First-principles data

formula & symmetry & system & functional & remark & result & experiment \\
\hline
CsPS$_2$ & R-3m & - & PBEsol & - & directional harmonic mean hole mass ⟨1/m$_h$*⟩⁻¹ 0.423 m_0; arithmetic mean of the Voigt and Reuss shear moduli 35.08 GPa; Young's modulus (Voigt–Reuss–Hill average) 85.35 GPa; elastic stiffness constant C$_{11}$ 98.89 GPa; elastic stiffness constant C$_{12}$ 14.40 GPa & - \\
BaNi2P2 & I4/mmm & at 4.5 GPa & PBEsol+DMFT & - & long-time d-shell moment in the paramagnet (maximum over sites) 0.061 Bohr magnetons; max. instantaneous d moment 1.006 Bohr magnetons; effective mass enhancement 1.171 & - \\
Al6N2P3As & P3m1 & - & r²SCAN & - & formation enthalpy -0.7 eV/atom & - \\
WCl$_3$ & R-3c & - & MACE-MPA-0 (machine-learned potential) & - & wavenumber of the lowest-lying optical phonon at the Brillouin zone centre (negative if imaginary) 103.9 cm⁻¹ & - \\
WNb2Mo3 & P4/mmm & - & rev-vdW-DF2 & doubtful: it includes the strain energy of another functional's geometry & formation enthalpy -0.1 eV/atom & - \\
Mg$_2$Cd$_2$Zn$_2$SeS$_5$ & P1 & - & r2SCAN+D3(BJ) & doubtful: it includes the strain energy of another functional's geometry & ΔE$_{mix}$ vs. Cm MgCdZnSe$_3$ and Cm MgCdZnS$_3$ -0.497 meV atom⁻¹ & - \\
Li3BrICl & Cc & +1.5% biaxial strain in the (100) plane & PBEsol & - & wavenumber of the lowest-lying optical phonon at the Brillouin zone centre (negative if imaginary) 35.31 cm⁻¹; average ε$_∞$ 2.942; n$_{avg}$ (long-wavelength limit, mean over directions) 1.715 & - \\
CoPd$_7$ & Fm-3m & - & EAM (force field) & - & arithmetic mean of the Voigt and Reuss shear moduli 57.01 GPa; Young's modulus (Voigt–Reuss–Hill average) 156.3 GPa; elastic stiffness constant C$_{11}$ 245.8 GPa; elastic stiffness constant C$_{12}$ 179.7 GPa; elastic stiffness constant C$_{44}$ 82.12 GPa; Poisson's ratio (Voigt–Reuss–Hill average) 0.371 & - \\
solid hydrogen peroxide (HO) & - & +2.4% (110) biaxial strain & HSE06+D3 & doubtful: two programs disagree under rVV10 & average volume per atom 8 Å3/atom & unstrained HO (P41212): volume = 8.24 Å³/atom (diffraction) \\
Au$_2$InSn & R3m & - & HSE06 & - & calculated band-gap energy 0.0 eV & - \\
double perovskite Ba$_2$CaWO$_6$ & Fm-3m & - & GW (G0W0@PBEsol) & - & calculated direct gap E$_g$,dir 4.483 eV & Ba2CaWO6 (I4/m): band gap = 3.6 eV (powder, diffuse reflectance) \\
In$_3$GaPAs$_3$ & P3m1 & - & PBEsol & - & formation enthalpy -0.2 eV/atom & - \\